We ran the Bethe-Salpeter equation (on r2SCAN's bands) on yttrium tungsten oxide (Y6WO12) [R-3] (gap: HSE06) and found that its binding energy of the lowest singlet exciton by the Bethe-Salpeter equation is 1.179 eV, its height of the first bright exciton above the lowest singlet is 425 meV, its separation of the lowest singlet from the first that isn't dark is 324 meV, its total oscillator strength of the first bright exciton is 0.11 per nm³, its best-polarised oscillator strength of the first bright exciton is 0.2 per nm³ and its height of the lowest singlet exciton above the lowest triplet is 224.2 meV.
When rhombohedral AgSbTe2 is calculated with r2SCAN meta-GGA, the shear modulus is 19 GPa and the Young's modulus is 52 GPa.
We ran an optimally tuned hybrid on rock-salt CaO [Fm-3m] and found that its theoretical band gap is 6.37 eV. Experiment gives CaO (Fm-3m) a band gap of 7.0 eV.
When barium titanium tungsten oxide (Ba7TiW8O32) [P1] is calculated with B3LYP, the volume is 17.2 Å³/atom.
We ran RPBE on the (001) surface of Tl2BiTe3 [Immm] and found that its work function is 4.66 eV.
We ran r2SCAN+rVV10 on the (131) surface plane of scandium bismuth telluride (Sc3Bi2Te) [C2/m] and found that its work function is 3.72 eV.
We ran r2SCAN meta-GGA on the (110) surface plane of intermetallic Ti2Be2Ga [P4/mbm] and found that its surface energy is 2.38 J/m2.
We ran r2SCAN meta-GGA on interstitial N in Sc4HfN4 [R-3m] and found that its binding energy of one added N atom is 4.74 eV, its volume that one added N atom takes up is -3.9 Å³ and its change of the cell's net moment with one N atom added is 0.00 μB.
When scandium indium sulfide (Sc3InS6) [C2/c] is calculated with r2SCAN meta-GGA, the density is 3.37 g/cm³ and the cohesive energy is 5.02 eV/atom.
When CuIn5S8 [F-43m] is calculated with r2SCAN+rVV10, the bulk modulus is 80 GPa.
When the (01-11) surface of Y3Zn2Al [P-3m1] is calculated with r2SCAN+rVV10, the surface energy is 1.41 J/m2.
We ran r2SCAN meta-GGA on yttrium cobalt aluminum germanide (Y2CoAl4Ge2) [I4/mmm] and found that its density is 4.94 g/cm³, its energy above competing phases is -53 meV/atom, its cohesive energy is 4.58 eV/atom and its states at Fermi level is 0.20 per eV per atom.